Calculated properties

We ran HISS on the (110) face of tetragonal Mg$_{2}$SSe (I$\bar{4}$2d) (8.2-Å-thick slab) and found that its theoretical direct gap E$_{g}$,dir is 4.458 eV.
When the (010) face of orthorhombic magnesium mercury sulfide (MgHgS$_{2}$) (Pmc2$_{1}$) (14.0-Å-thick slab) is calculated with vdW-DF, the theoretical direct gap E$_{g}$,dir is 1.810 eV.
When the (100) face of tetragonal cesium potassium palladium hydride (CsKPdH$_{4}$) (I$\bar{4}$m2) (9.1-Å-thick slab) is calculated with DFT-HSE06, the theoretical direct gap E$_{g}$,dir is 3.847 eV.
When La2YIn3Te6 (C2/m) is calculated with DFT-HSE06, the theoretical direct gap E$_{g}$,dir is 1.350 eV.
We ran DFT (LDA) on the (100) face of orthorhombic silver sulfide (Ag$_{2}$S$_{3}$) (Fdd2) (9.0-Å-thick slab) and found that its theoretical direct gap E$_{g}$,dir is 0.762 eV.
We ran GW (G0W0 from r²SCAN) on orthorhombic silicon diarsenide (Pbam) and found that its theoretical direct gap E$_{g}$,dir is 1.803 eV.
We ran DFT-HSE06 on the (11$\bar{2}$0) face of rhombohedral PbHfO$_{3}$ (lead hafnium oxide) (R$\bar{3}$) (8.5-Å-thick slab) and found that its theoretical direct gap E$_{g}$,dir is 4.447 eV. When bulk PbHfO3 (perovskite, Pbam) is measured, the band gap is 3.4 eV (optical measurement).
When trigonal indium aluminum nitride (In$_{2}$AlN$_{3}$) (P$\bar{3}$m1) is calculated with DFT-HSE06, the theoretical direct gap E$_{g}$,dir is 2.321 eV.
We ran r²SCAN+D4 on the (100) face of tetragonal cesium copper gold iodide (Cs$_{2}$CuAuI$_{6}$) (I4/mmm) (4.0-Å-thick slab) and found that its theoretical direct gap E$_{g}$,dir is 0.147 eV.
We ran DFT-HSE06 on a slab model of the (100) surface of SrB$_{2}$C$_{2}$ (t$_{film}$ ≈ 8 Å, surface ∥ parent {110}_tet) and found that its theoretical direct gap E$_{g}$,dir is 2.131 eV.
We ran DFT-HSE06 on the (001) face of tetragonal Ag$_{4}$TeO$_{5}$ (I4/m) (3.9-Å-thick slab) and found that its theoretical direct gap E$_{g}$,dir is 1.712 eV.
We ran DFT-HSE06 on the (001) face of LiInSi$_{2}$O$_{6}$ clinopyroxene (10.1-Å-thick slab) and found that its theoretical direct gap E$_{g}$,dir is 3.459 eV.